DFT results

Crystal; Symmetry; Case; Method; Remark; Result; measured
Al2InSb3; P3m1, trigonal; +0.5% [0001] uniaxial strain; GGA-PBEsol; -; average volume per atom 31 A^3/atom; -
Ni9Fe2Mn; Cmmm, orthorhombic; biaxial ε_∥ = +0.8%, (001) plane; GGA-PBEsol; -; "mean density of states in a window of roughly ±0.4 eV centred on E_F 0.829 states/eV per atom; spin polarization ratio near the Fermi energy -34.96 %; largest on-site spin moment 3.243 μB; total energy per atom referenced to zero strain 1.104 meV/atom; average in-plane stress (σ_xx + σ_yy)/2 (tensile > 0) 2.114 GPa"; -
Sc2In2Al3N7; R3m; -; SevenNet-0 (machine-learned potential); -; "C44 95.28 GPa; ν_H 0.305; longitudinal acoustic velocity (polycrystalline average) 7.249 km s⁻¹; S-wave velocity of the polycrystalline material 3.837 km s⁻¹; Debye temperature from elastic constants 580.8 K"; -
AuPd; R-3m, rhombohedral; -; r²SCAN; doubtful: the average over energy may be far from the value at the Fermi level itself, and can even change the other way; mean density of states in a window of roughly ±0.2 eV centred on E_F 0.590 states/eV per atom; -
WTaS4; -; ultrathin sheet, under an in-plane biaxial strain of -1.5%; GGA-PBE; -; WF 5.8 eV; -
Pt2CoFe2; I4mm, tetragonal; -; GGA-PBEsol; -; ΔH_f -0.1 eV atom⁻¹; -
alpha-AlAgO2; -; -; PET-OMat-S (machine-learned potential); -; average volume per atom 11 A^3/atom; AlAgO2 (P63/mmc): volume 11.09 Å³/atom (diffraction)
Sc2MgSe4; Fd-3m, cubic; fixed MgSc2S4 cell; rVV10; -; harmonic average of the effective mass of holes over crystal directions 0.363 m0; -
SnGe; Fm-3m, cubic; -; LAK; without LO-TO splitting; top zone-centre optical mode 53 cm^-1; -
H-LaBO3; P21/m, monoclinic; +1% [001] uniaxial strain; PBE+D3; -; average volume per atom 13 A^3/atom; unstrained LaBO3 (P21/m): volume 12.86 Å³/atom (diffraction)
rock-salt SnTe; Fm-3m, cubic; -; LDA; -; average volume per atom 30 A^3/atom; volume 31.45 Å³/atom (diffraction)
Ni3Pd; P4/mmm, tetragonal; -; CHGNet 0.3.0 (machine-learned potential); -; average volume per atom 12 A^3/atom; -
ZnGa6SiN8; P-42m; -; mBJ; -; m_e* 0.25 m0; -
Sn2GeSe3; P-3m1, trigonal; applied [11-20]–[0001] shear of +1.5%; r²SCAN; -; calculated electronic band gap 0.0 eV; -
NbTaC2; P-6m2, hexagonal; at a pressure of 5 GPa; GGA-PBEsol; -; "mean density of states in a window of roughly ±0.2 eV centred on E_F 0.433 states/eV per atom; ⟨v_F⟩ 6.112 10⁵ m/s"; -
4H-Ge; -; applied [1-100]–[11-20] shear of +3.6%; HSE; doubtful: the step to a band edge, which was taken from another method's bands, may not hold here; calculated electronic band gap 0.0 eV; -